First-principles data

rev-vdW-DF2 run on zinc-blende ZnS (F-43m), under biaxial strain of +0.8% in the (001) plane finished: average electron effective mass = 0.16 m_e [experimental value: unstrained ZnS (zincblende, F-43m): electron mass = 0.3 m_e (298 K)]
DFT (PBEsol) run on RuIrNiAl3 (P4mm) finished: electronic density of states near the Fermi level (within about 0.2 eV) = 0.272 states/eV per atom, G_Hill = 120.1 GPa, Hill Young's modulus EH = 303.1 GPa, elastic stiffness constant C11 = 346.8 GPa, elastic stiffness constant C12 = 146.6 GPa, elastic stiffness constant C13 = 137.3 GPa
PET-OMat-S (machine-learned potential) run on NiCuAl (P3m1) finished: bulk modulus B = 134 GPa
EAM (force field) run on gamma-TiAl (P4/mmm) finished: atomic volume = 17.4 Å^3/atom
LAK run on Li2BrCl (P4/mmm) finished: atomic volume = 18.9 Å^3/atom
DFT (PBEsol) run on full-Heusler VFe2Ga finished: atomic volume = 11.2 Å^3/atom
DFT (PBE) run on CsCl-type RuGa finished: electronic density of states near the Fermi level (within about 0.2 eV) = 0.870 states/eV per atom, ⟨vF⟩ = 4.894 10⁵ m/s
DFT (LDA) run on Rh2CuAl (P4/mmm), constrained to the Pt2CuAl lattice finished: electronic density of states near the Fermi level (within about 0.2 eV) = 1.192 states/eV per atom, ⟨vF⟩ = 2.764 10⁵ m/s
DFT (PBEsol) run on Be2C (Fm-3m), at 5 GPa finished: cell parameter a = 4.277 Å, ρ = 2.550 g/cm3, mean nearest-neighbour (NN) spacing = 1.852 Å, distance from beryllium to the closest atom in its first coordination shell = 1.852 Å, maximum first-shell bond length around beryllium = 1.852 Å, relative change in volume ΔV/V0 = -2.290 % [experimental value: Be2C (CaF2 type, Fm-3m) at ambient pressure: a = 4.33 Å; Be2C (antifluorite, Fm-3m) at ambient pressure: density = 2.43 g/cm³]
DFT (PBEsol) run on NbMo3 (Fm-3m) finished: bulk modulus B = 257 GPa
PET-OMAD-S (machine-learned potential) run on In2GaAs3 (I-4m2) finished: elastic stiffness constant C44 = 36.86 GPa, VRH Poisson's ratio = 0.288, hardness (Vickers, empirical estimate) = 4.187 GPa, longitudinal sound speed in the polycrystalline material = 4.112 km/s, polycrystalline shear wave velocity = 2.244 km/s, elastic Debye temperature θD = 250.4 K
DFT (PBEsol) run on rock-salt CaS (Fm-3m), +0.8% biaxial strain in the (111) plane finished: cell parameter a = 5.660 Å, ρ = 2.643 g/cm3, mean nearest-neighbour (NN) spacing = 2.830 Å, distance from calcium to the closest atom in its first coordination shell = 2.830 Å, maximum first-shell bond length around calcium = 2.830 Å, ε⊥ (normal to the (111) plane) = -0.595 % [experimental value: unstrained CaS (cubic, Fm-3m): a = 5.69 Å; unstrained CaS (oldhamite, cubic, Fm-3m): density = 2.58 g/cm³]
MACE-MPA-0 (machine-learned potential) run on bcc Ag finished: atomic volume = 18.3 Å^3/atom [experimental value: Ag (Fm-3m): volume = 16.87 Å³/atom (diffraction)]
DFT (r2SCAN) run on YHg2 (P6/mmm) finished: calculated energy band gap = 0.00 eV
DFT (PBEsol) run on TiCu (P4/mmm), on the lattice of TiAl finished: electronic density of states near the Fermi level (within about 0.2 eV) = 1.355 states/eV per atom, ⟨vF⟩ = 3.504 10⁵ m/s, spin polarization near the Fermi level = -0.70 %, direction-averaged Drude plasma frequency = 5.756 eV, unscreened plasma energy in the basal plane = 6.116 eV, Drude ħω_p (c-axis component) = 4.959 eV
DFT (PBEsol) run on CdMgSSe (P3m1) finished: average electron effective mass = 0.16 m_e